compound; space group; system; theory; remark; highest zone-center phonon [cm-1]; lab value
K2TlVSe4; I-42m; under uniaxial strain of -1% in the [001] direction; DFT (PBEsol); without LO-TO splitting; 374; -
Sr2AlO3H; I4mm; -; r2SCAN meta-GGA; without LO-TO splitting; 950; -
Li2ScBiTe4; P2/m; -; rev-vdW-DF2; without LO-TO splitting; 237; -
ε-indium monoselenide; -; uniaxial [11-20] strain of +1.5%, laterally clamped; MACE-MPA-0+D3(BJ) (machine-learned potential); without LO-TO splitting; 219; unstrained InSe (P-6m2): highest zone-centre phonon = 226 cm⁻¹ (Raman scattering)